Simulation summary

rVV10 predicts that C6H6In2F2Se4 (space group P-1) (at 1 GPa) has a volume of 15.6 Å³ per atom. PBEsol predicts that Mo3Ti4 (space group Cm) (at 5 GPa) has a density of states within about 0.2 eV of the Fermi level of 1.157 states/eV per atom. PBEsol predicts that Al3FeSc4 (space group P4/mmm) (+2.4% equibiaxial strain in (001), other strain components zero) has a density of states within about 0.2 eV of the Fermi level of 0.405 states/eV per atom and a mean in-plane stress, positive in tension of 4.572 GPa. HSE06 predicts that Ir3MoTi4 (space group I4/mmm) has a calculated band gap of 0.00 eV. HSE06 predicts that Ni2Ca3Sr2 (space group C2/m) has a calculated band gap of 0.00 eV. r2SCAN gives Ga2AuRuLa (space group P4/nmm) a density of states within about 0.2 eV of the Fermi level of 0.707 states/eV per atom. SevenNet-l3i5 (machine-learned potential) predicts that Na4GaCl5 (space group C2/m) has a volume of 24.2 Å³ per atom. r2SCAN predicts that PtIrRuMo3 (space group Amm2) (-2.4% strain applied along the [001] axis) has a density of states within about 0.4 eV of the Fermi level of 0.764 states/eV per atom and a uniaxial stress, positive in tension of -7.808 GPa. HSE06 predicts that Sn2CuAu2Ni3 (space group Pm) (+1.2% strain applied along the [100] axis) has a calculated band gap of 0.00 eV. PBEsol gives SrCuMnGe2 (space group I-4m2) a bulk modulus of 75 GPa. GFN1-xTB (tight binding) gives W2Mo2S7Te (space group P3m1) (uniaxial [11-20] strain of +1.6%, laterally clamped) an electron effective mass of 0.56 electron masses. PBEsol predicts that Pb2AuPtLa (space group P4/nmm) has a calculated band gap of 0.00 eV. PBEsol gives HfTiMo2O10 (space group P-1) (+0.8% uniaxial strain along [001]) (remark: doubtful) a hole mass (harmonic mean over directions) of 0.648 m_e. HSE06 predicts that SnTaMoS6 (space group P3m1) has a calculated band gap of 0.00 eV. LDA predicts that Ag3In2Sn2 (space group I4mm) (+1% biaxial strain in the (001) plane) has a density of states within about 0.2 eV of the Fermi level of 0.321 states/eV per atom. r2SCAN predicts that IrSr6O (space group P-31m) (+1.6% strain applied along the [0001] axis) has a volume of 40.7 Å³ per atom. MACE-MPA-0 (machine-learned potential) predicts that Cu6Pt (space group Fmmm) has a lowest optical phonon at the zone centre (negative if imaginary) of -69.43 cm⁻¹. HSE06 gives LuLiCs2I6 (space group Fm-3m) a density of 4.681 g/cm³, a mean distance to the nearest neighbour of 3.231 Å, a lattice constant a of 11.97 Å and a mean distance from the Lu site to its 6 nearest neighbours of 2.976 Å. r2SCAN gives Sn2Ni5 (space group P4/mmm) (remark: without LO-TO splitting) a highest zone-center phonon of 258 cm⁻¹. PBEsol predicts that Rh3CrCa2 (space group R-3m) has a density of states within about 0.4 eV of the Fermi level of 0.765 states/eV per atom and a largest spin moment on one atom of 2.207 μB. OFR2 predicts that CaCrRh2 (space group P4/mmm) has a volume of 16.0 Å³ per atom. LDA gives Na2O (space group Fd-3m) (+1% (111) biaxial strain) an energy relative to the unstrained cell of 0.531 meV/atom and a mean in-plane stress, positive in tension of 0.221 GPa. HSE06 gives HgZrMg (space group P4/nmm) (lattice parameters set to MgZrZn values) a calculated band gap of 0.00 eV. AM05 gives WMoPb2O8 (space group I-4) (remark: doubtful: it includes the strain energy of another functional's geometry) a formation energy of -1.85 eV per atom. r2SCAN gives SrAs2Se3S (space group P1) (P1 order with 59% unlike pairs) a calculated band gap of 1.33 eV. HSE06 gives SnGe3Se3Te (space group Amm2) (+1% (100) biaxial strain) a longest distance from Se to its first shell of neighbours of 3.441 Å and a strain normal to the (100) plane of -0.493 %. HSE06 gives α-PbO2-type SnO2 (space group Pbcn) (-4.5% biaxial strain in the (100) plane, other dimensions held) a calculated band gap of 4.03 eV. In the lab, SnO2 (Pbcn) shows a band gap of 3.74 eV (film, optical transmission). r2SCAN gives NiAu6Co2 (space group Fmmm) a magnetic moment of 0.48 μB per atom. SevenNet-l3i5 (machine-learned potential) gives AsNO (space group I2_12_12_1) a volume of 15.8 Å³ per atom. HLE17 gives PdRuY (space group Imma) a calculated band gap of 0.00 eV. vdW-DF2 predicts that ZnPb2S2Se (space group C2) has a shear modulus (Hill average) of 14.34 GPa, a Young's modulus (Hill average) of 37.27 GPa, a Poisson's ratio (Hill average) of 0.300, a longitudinal speed of sound in a polycrystal of 2.884 km/s and a transverse speed of sound in a polycrystal of 1.543 km/s. r2SCAN predicts that TaZrAl4 (space group F-43m) has a volume of 16.5 Å³ per atom.